Computed values

| Crystal | Space group | System | Theory | V/N [Å3/atom] | lab value |
|---|---|---|---|---|---|
| LaThNi4 | P4/nmm | - | DFT (PBEsol) | 17.3 | - |
| Ce2Hf4W9Re3 | P-3m1, no. 164 | - | DFT (PBE) | 18.8 | - |
| Ca2(O2)Cl2 | C2/m | - | r2SCAN+rVV10 | 19.6 | - |
| Sr(PF6)2 | P-4m2, no. 115 | - | r2SCAN+rVV10 | 13.6 | - |
| Zr2Pb | I4/mmm, no. 139 | - | r2SCAN meta-GGA | 23.6 | - |
| Ba2NH3 | P3m1 | - | r2SCAN meta-GGA | 18.8 | - |
| Zr2TlC MAX phase | - | - | r2SCAN+rVV10 | 18.4 | - |
| β-BiB3O6 | P21/c | no spin | r2SCAN meta-GGA | 10.8 | BiB3O6 (C2): volume 11.13 Å³/atom (diffraction) |
| AcRh3B | Pm-3m, no. 221 | - | r2SCAN+rVV10 | 15.9 | - |
| LuOs2BeC | Cmcm, no. 63 | - | r2SCAN meta-GGA | 13.8 | - |
| Al3AsSe3 | Cm, no. 8 | - | HSE06+D3 | 23.3 | - |
| Rh2HfSn | Fm-3m, no. 225 | - | r2SCAN meta-GGA | 16.8 | - |
| HfInB | P-3m1, no. 164 | - | r2SCAN meta-GGA | 16.3 | - |
| Ra3CoScO6 | Cmcm | - | r2SCAN meta-GGA | 17.2 | - |
| BaThB2C2 | C2/m, no. 12 | - | r2SCAN meta-GGA | 18.2 | - |
| LaNi2Th2N5 | Immm, no. 71 | - | DFT (PBEsol) | 13.4 | - |